formula; space group; case; measured; functional; remark; static dielectric constant
InSc₂N₃; P-3m1, trigonal; [0001] axis strained uniaxially by -1%; -; r2SCAN; -; 40.3
cubic BaF2; Fm-3m; -; static permittivity 7.33 (fluorite); PBE; -; 8.3
Be₂RbBO₃F₂; R32, rhombohedral; -; -; r2SCAN; -; 4.8
ordered Ga₀.₅Al₀.₅P; R3m, rhombohedral; -; -; PBEsol; -; 11.6
GeSi3O8; Immm; -1.5% biaxial strain in the (001) plane; -; PBEsol; -; 11.4
KHF2; I4/mcm; +1.2% biaxial strain in the (110) plane; -; LDA; -; 5.4
Hf₃N₄; I-43d, cubic; -; Hf3N4 (amorphous): static permittivity 30 (film, grown by atomic layer deposition); PBEsol; -; 14.3
TiPbO₂S; P4mm, tetragonal; -; -; PBEsol; -; 56.5
ordered W₀.₅Mo₀.₅S₁.₅Se₀.₅; P3m1, trigonal; under biaxial strain of -3% in the (0001) plane; -; PBE+D3(BJ); -; 12.8
ordered Sc₀.₅In₀.₅N; R-3m, rhombohedral; -; -; PBE; -; 49.9
SiC₇; P-43m, cubic; (001)-plane biaxial strain: +2%, cell clamped out of plane; -; PBE; -; 7.2
rock-salt RbCl; Fm-3m; +3% biaxial strain in the (001) plane; unstrained RbCl (Fm-3m): static permittivity 4.9 (single crystal, 293 K, at 1 kHz); PBEsol; -; 6.3
AlSb; -; -; static permittivity 11 (zincblende); PBE; doubtful; 13.4
ordered In₀.₅Ga₀.₅P; Pmn2₁, orthorhombic; under biaxial strain of -1.5% in the (001) plane; -; r2SCAN; -; 12.0
HfSiO4; I-4m2; +1.5% biaxial strain in the (001) plane; unstrained HfSiO4 (I41/amd): static permittivity 9.71 (powder, LCR meter at 1 MHz); LDA; -; 23.1
ZnSe; -; -; static permittivity 9.2 (300 K); PBEsol; doubtful; 10.3